First-principles data

With r²SCAN+D3(BJ), we obtain for As on the S site (As_S) (site 5 of 6) in NbSnS3Se (space group No. 8) (1 in every 18 substituted) an electronic density of states near the Fermi level (within about 0.4 eV) of 0.267 states/eV per atom.

Calculations on Ta substituting for Zr in rock-salt ZrC (space group Fm-3m) (25% Ta) with r²SCAN yield an electronic density of states near the Fermi level (within about 0.4 eV) of 0.193 states/eV per atom.

With PBEsol, we obtain for S on the N site (S_N) (site 4 of 4) in HfTi2N3 (space group No. 10) (1 in every 12 substituted) an electronic density of states near the Fermi level (within about 0.4 eV) of 0.418 states/eV per atom.

In experiments on TiCo2Al (Fm-3m), the ordered moment is 0.35 μB (for Co). Calculations on TiCo2Al (space group P4/mmm) with LDA yield an electronic density of states near the Fermi level (within about 0.4 eV) of 0.722 states/eV per atom, a degree of spin polarisation around EF of 11.63 % and a highest spin magnetic moment among all atomic sites of 0.280 μ_B.

With PBEsol, we obtain for Ni on the Cr site (Ni_Cr) in W2MoCrN4 (space group No. 164) (1 in every 4 substituted) an electronic density of states near the Fermi level (within about 0.4 eV) of 0.477 states/eV per atom, a degree of spin polarisation around EF of 5.45 %, a total spin magnetic moment of the cell of 4.07 μ_B and a highest spin magnetic moment among all atomic sites of 1.126 μ_B.

Calculations on ZnAg5Sb2 (space group No. 8) (short dopant–dopant distance) with PBEsol yield an electronic density of states near the Fermi level (within about 0.4 eV) of 0.297 states/eV per atom.

With WC, we obtain for Ta3NbSi4C8 (space group No. 119) an electronic density of states near the Fermi level (within about 0.4 eV) of 0.509 states/eV per atom.

With WC, we obtain for BaPtSb (space group No. 187) (remark: doubtful) an electronic density of states near the Fermi level (within about 0.4 eV) of 0.566 states/eV per atom.

Calculations on SnSi3C2Ge2 (space group Pm) with r²SCAN yield an electronic density of states near the Fermi level (within about 0.4 eV) of 0.045 states/eV per atom.

Calculations on Mg2ZnCuO4 (space group No. 6) with PBEsol yield an electronic density of states near the Fermi level (within about 0.4 eV) of 0.357 states/eV per atom, a degree of spin polarisation around EF of -59.09 % and a highest spin magnetic moment among all atomic sites of 0.553 μ_B.

With PBEsol, we obtain for Nb (columbium) (space group No. 139) ((001) biaxial strain, ε∥ = +1.5%) (remark: doubtful) an electronic density of states near the Fermi level (within about 0.4 eV) of 1.339 states/eV per atom.

With r²SCAN+D4, we obtain for La on the Ca site (La_Ca) in CaIn2Si2 (space group No. 99) (25% La-doped) an electronic density of states near the Fermi level (within about 0.4 eV) of 0.163 states/eV per atom.

Calculations on O substituting for C in HfC (space group I4/mmm) (under +1% of biaxial strain in the (001) plane, 1 in 16) with PBE yield an electronic density of states near the Fermi level (within about 0.4 eV) of 0.157 states/eV per atom.

With r²SCAN, we obtain for CaCoAuAl9 (space group No. 187) an electronic density of states near the Fermi level (within about 0.4 eV) of 0.329 states/eV per atom.

With PBE, we obtain for a neutral vacant Ni site (Va_Ni) in LiNiAl2 (space group No. 225) (simulation box of 32 atoms) an electronic density of states near the Fermi level (within about 0.4 eV) of 0.251 states/eV per atom.

Calculations on Ta substituting for Nb in Nb2MoN3 (space group P-6m2) (1 in 8) with r²SCAN yield an electronic density of states near the Fermi level (within about 0.4 eV) of 0.303 states/eV per atom.